DFT results

Task: estimate the DFT (LDA) result for an isolated sheet of BN (+1.2% uniaxial strain along a shortest lattice vector).
Answer: ionization energy 6.11 eV

Task: estimate the SevenNet-l3i5+D3(BJ) (machine-learned potential) result for rutile SnO2 (space group P4_2/mnm, No. 136) (+1% uniaxial strain along [001]).
Answer: lowest optical phonon at the zone centre (negative if imaginary) 100.5 cm⁻¹

Q: What does DFT (PBE) give for monoclinic ZnSiO3 (space group C2/m, No. 12) (-0.8% biaxial strain in the (010) plane)?
A: The volume is 9.8 Å³ per atom.
In the lab, unstrained ZnSiO3 (C2/c) shows a volume of 11.05 Å³/atom (diffraction).

Q: What does DFT (LDA) give for zinc-blende CdTe (space group F-43m, No. 216)?
A: The theoretical smallest direct gap is 0.613 eV.
As measured, CdTe (F-43m) has a band gap of 1.47 eV (300 K).

Task: estimate the DFT (PBE) result for hexagonal WMoN2 (space group P6_3/mmc, No. 194) (-0.75% uniaxial strain along [0001]).
Answer: density of states within about 0.2 eV of the Fermi level 0.351 states/eV per atom

Q: What does MACE-MPA-0+D3(BJ) (machine-learned potential) give for monoclinic GeSi5N8 (space group Pm, No. 6) (-2.4% biaxial strain in the (001) plane)?
A: The volume is 10.4 Å³ per atom.

Q: What does PET-OMat-S (machine-learned potential) give for tetragonal NaBiGe2P4 (space group I-4, No. 82)?
A: The elastic constant C11 is 99.44 GPa, the elastic constant C12 is 44.06 GPa, the elastic constant C13 is 37.39 GPa, the elastic constant C33 is 33.45 GPa and the elastic constant C44 is 27.58 GPa.

Task: estimate the PBE+U result for orthorhombic Fe4O3F5 (space group Cmcm, No. 63).
Answer: magnetic moment 0.08 μB per atom

Task: estimate the rev-vdW-DF2 result for GeSb2SeTe3 (space group Cm) (-2% biaxial strain in the (010) plane).
Answer: volume 29.0 Å³ per atom

Task: estimate the DFT (PBE) result for Tl3BiSe3 (space group R3m).
Answer: electron effective mass 0.42 electron masses

Task: estimate the DFT (PBEsol) result for orthorhombic HfZr2NbS8 (space group Pmm2, No. 25).
Answer: density of states within about 0.4 eV of the Fermi level 0.225 states/eV per atom

Q: What does DFT (LDA) give for WGeSi (space group P4mm)?
A: The formation energy is -0.19 eV per atom.